{"compound": "HZO (HfZrO₄)", "space_group": "Pm, monoclinic", "method": "HSE06", "incompressibility [GPa]": 240}
{"compound": "Ni₃Pt₂Co₂", "space_group": "C2/m, monoclinic", "method": "LDA", "magnetic moment [Bohr magnetons per atom]": 0.86}
{"compound": "Cd4SSe3", "space_group": "P3m1", "method": "Stillinger-Weber (force field)", "incompressibility [GPa]": 55}
{"compound": "germanium selenide (GeSe)", "space_group": "P6₃/mmc, hexagonal", "system": "+1.2% isotropic strain within the (101̄0) plane", "method": "OFR2", "N(E) within ~0.2 eV of EF [states/eV per atom]": 0.216, "average band velocity magnitude at EF [10⁵ m/s]": 4.796, "E_strained − E_unstrained [meV per atom]": 2.446, "average in-plane stress (tensile positive) [GPa]": 1.204}
{"compound": "AlNi₄W", "space_group": "F4̄3m, cubic", "method": "r²SCAN", "remark": "doubtful", "Voigt–Reuss–Hill shear modulus [GPa]": 97.22, "modulus of elasticity (Hill average) [GPa]": 256.7, "elastic stiffness coefficient c11 [GPa]": 335.4, "elastic stiffness coefficient c12 [GPa]": 189.0, "elastic stiffness coefficient c44 [GPa]": 117.6, "maximum local spin moment [μ_B]": 0.282}
{"compound": "Ru₇Ti₂", "space_group": "Fmmm, orthorhombic", "method": "HSE06", "calculated band gap [eV]": 0.00}
{"compound": "V2Rh2In", "space_group": "I4/mmm", "method": "MACE-MPA-0 (machine-learned potential)", "lowest zone-center optical phonon frequency (negative if imaginary) [cm⁻¹]": 80.99}
{"compound": "NiSr₂O₃Br", "space_group": "P4/nmm, tetragonal", "system": "keeping the Sr₂NiO₃Cl lattice", "method": "r²SCAN+rVV10", "N(E) within ~0.4 eV of EF [states/eV per atom]": 0.237, "spin polarization around the Fermi energy [%]": 63.51, "maximum local spin moment [μ_B]": 0.928}
{"compound": "zircon-type ZrSiO₄", "system": "-1% isotropic strain within the (110) plane", "method": "HSEsol", "calculated Eg (direct) [eV]": 6.728}
{"compound": "aluminum tetraoxycarbide (Al₄CO₄)", "space_group": "Cmc2₁, orthorhombic", "system": "[010], [100] shear strain component = +6.75%", "method": "HSE06", "mean nearest-neighbour (NN) spacing [angstrom]": 1.797, "minimum first-shell distance around Al [angstrom]": 1.749, "first-shell Al bond distance (max.) [angstrom]": 1.955}
{"compound": "Mg₂Hg₂S₃Te", "space_group": "P4mm, tetragonal", "system": "keeping the Hg₂Cd₂S₃Te lattice", "method": "PBEsol", "R at 589 nm [%]": 30.07, "real part of the complex refractive index at 589 nm": 2.938, "extinction coefficient k at 589 nm": 1.140, "real part of the complex refractive index at 193 nm": 1.841, "extinction coefficient k at 193 nm": 1.756}
{"compound": "ZnTiO3", "space_group": "R32", "method": "HSE06", "energy measured from that of the R3̄ ordering with an unlike-pair fraction of 25% [meV per atom]": 48.47}
{"compound": "In₂Au", "space_group": "Pnma, orthorhombic", "system": "+2% biaxial strain parallel to (010), zero out-of-plane strain", "method": "r²SCAN", "calculated band gap [eV]": 0.00, "experiment": "unstrained In2Au (Fm-3m): band gap = 0 eV (a metal, no gap)"}
{"compound": "Sc₂MgSiO₆", "space_group": "R3̄, rhombohedral", "method": "HSE06", "average electron effective mass [m_e]": 1.62}
{"compound": "HfSi5N8", "space_group": "I-4", "method": "PBEsol", "ΔHf [eV atom⁻¹]": -1.15}
{"compound": "PdSrSb", "space_group": "P6₃/mmc, hexagonal", "method": "PET-OMat-S (machine-learned potential)", "ΔHf [eV atom⁻¹]": -0.90}